Simulation summary

## pentacopper silicide (Amm2)
r2SCAN results
volume per atom: 12 Å3/atom

## Fe$_{5}$Co$_{2}$Pd (R3m)
PBEsol results
formation enthalpy: 0.1 eV per atom

## Ba3SiBr2 (Immm)
PBEsol results
formation enthalpy: -1.4 eV per atom

## C$_{28}$H$_{24}$N$_{2}$O$_{4}$S$_{4}$ (P-1), 0.5 GPa
PET-MAD-S 1.6+D3(BJ) (machine-learned potential) results
volume per atom: 10 Å3/atom
experimental value: C28H24N2O4S4 (P-1) at ambient pressure: volume 10.78 Å³/atom (296 K, diffraction)

## C$_{2}$H$_{4}$N$_{2}$Te$_{2}$ (P2$_{1}$/c)
HSE06+D3 results
calculated band gap E$_{g}$: 1.8 eV

## Y$_{2}$Ga$_{2}$Ge$_{2}$N (I4/mmm), 2.5 GPa
r2SCAN results
volumetric strain: -2.776 %

## CaAl$_{2}$Po$_{4}$ (I422)
PBEsol results
conduction-band effective mass: 0.22 m₀

## WS3 (Pbcn), at 1 GPa
r2SCAN+D3(BJ) results
volume per atom: 23 Å3/atom

## Ca$_{5}$Ga$_{2}$As$_{4}$ (Cmce)
r2SCAN results
volume per atom: 29 Å3/atom

## Tl2GeSe3 (P-1), -0.75% biaxial strain in the (001) plane
PBEsol results
volume per atom: 28 Å3/atom

## SrPdCu$_{4}$ (P-6m2), +1.5% biaxial strain parallel to (0001), zero out-of-plane strain
PBEsol results
total energy per atom referenced to zero strain: 3.171 meV per atom
average in-plane normal stress (+ tensile, − compressive): 3.080 GPa

## MgCu2SiS4 (Pmn21), +1% biaxial strain in the (001) plane
r2SCAN0 results
calculated E$_{g}$ (direct): 4.018 eV
experimental value: unstrained MgCu2SiS4 (Pmn21): band gap 3.2 eV (powder, UV/Vis/NIR diffuse reflectance)

## Y3Fe5O12 (Ia-3d)
PBEsol results
remark: doubtful
minimum optical phonon frequency ω$_{min}$ at the Γ point (imaginary modes negative): 93.01 cm-1

## Cu$_{3}$In$_{2}$Ag (Amm2)
PBEsol results
volume per atom: 16 Å3/atom

## SrNbNO2 (I4/mcm)
revPBE0 results
calculated band gap E$_{g}$: 2.1 eV
experimental value: band gap 1.8 eV (perovskite, powder, UV-vis diffuse reflectance spectroscopy)

## SrAuBi (I4$_{1}$md)
HSE06 results
remark: doubtful: it includes the strain energy of another functional's geometry
formation enthalpy: -0.7 eV per atom

## C40 TiSi2 (P6222), +1% biaxial strain in the (10-10) plane
HISS results
volume per atom: 14 Å3/atom
experimental value: unstrained TiSi2 (Fddd): volume 14.14 Å³/atom (diffraction)

## bismuth disulfide (C2/m)
HSE06+D3 results
calculated band gap E$_{g}$: 1.9 eV
experimental value: BiS2 (monoclinic high-pressure phase, C2/m): band gap 1.1 eV (powder, UV-Vis-NIR spectroscopy)

## Ca2In (Pnma), +2% biaxial strain in the (001) plane
optB88-vdW results
DOS within ~0.4 eV of E$_{F}$: 0.830 states/eV per atom
total energy per atom referenced to zero strain: 4.583 meV per atom
average in-plane normal stress (+ tensile, − compressive): 1.100 GPa

## Cr6InSi (Pm-3)
PBEsol results
formation enthalpy: 0.0 eV per atom

## xenon (Fm-3m)
rVV10 results
median optical excitation energy: 9.495 eV

## D022 NbPd$_{3}$, 8 GPa
AM05 results
volume per atom: 14 Å3/atom
experimental value: NbPd3 (I4/mmm) at ambient pressure: volume 14.90 Å³/atom (diffraction)

## Ir$_{7}$Cd (Fm-3m)
SevenNet-0 (machine-learned potential) results
Voigt–Reuss–Hill shear modulus: 71.11 GPa
Hill-averaged Young's modulus: 197.7 GPa
single-crystal elastic constant C11: 351.9 GPa
single-crystal elastic constant C12: 274.0 GPa
single-crystal elastic constant C44: 106.3 GPa
Hill-averaged Poisson ratio: 0.390

## Ce2Pt4ZnPb3 (P-4m2)
PBEsol results
formation enthalpy: -0.4 eV per atom